Task: estimate the GLLB-SC result for beta-magnesium diphosphate (ε_biax = +1.6% in the (001) plane).
Answer: calculated VBM–CBM gap 9.24 eV

Task: estimate the PBE0 result for wurtzite gallium(III) arsenide (#186).
Answer: calculated VBM–CBM gap 1.44 eV
Experimentally, GaAs (phase not stated) has a band gap of 1.42 eV (298 K, direct, high purity).

Task: estimate the DFT-PBEsol result for β-quartz germania.
Answer: calculated VBM–CBM gap 3.21 eV
As measured, GeO2 (amorphous) has an optical gap of 5.6 eV (absorption edge, fused glass).

Q: What does revTPSS give for V4GeSi7 (C2)?
A: The calculated VBM–CBM gap is 0.00 eV.

Q: What does DFT-PBEsol give for Nb2W (#164) (ε_biax = -0.5% in the (0001) plane)?
A: The calculated VBM–CBM gap is 0.00 eV.

Q: What does DFT-PBEsol give for Mo2WTa2 (#69) (ε_[001] = +1.6%, uniaxial)?
A: The calculated VBM–CBM gap is 0.00 eV.

Q: What does PW91 give for MoTiN (#74) (ε_[010] = +0.5%, uniaxial)?
A: The calculated VBM–CBM gap is 0.00 eV.

Q: What does r2SCAN+rVV10 give for BiSb3Te6 (#160) (remark: doubtful: the gap is so narrow that the bands may be crossed or inverted)?
A: The calculated VBM–CBM gap is 0.13 eV.
In experiments on BiSb3Te6 (alloy, R-3m), the band gap is 0.17 eV (FTIR absorption edge).

Q: What does DFT-PBE give for Sc2AsN (#8)?
A: The calculated VBM–CBM gap is 1.01 eV.

Q: What does DFT-r2SCAN give for ZnMg6O7 (#166) (ε_[11-20] = -1%, uniaxial)?
A: The calculated VBM–CBM gap is 4.31 eV.

Task: estimate the DFT (LDA) result for Cu3Co3V2 (#12) (ε_[001] = -1.5%, uniaxial).
Answer: calculated VBM–CBM gap 0.00 eV

Task: estimate the HSE06@PBE result for Mo3WTe8 (#25).
Answer: calculated VBM–CBM gap 1.11 eV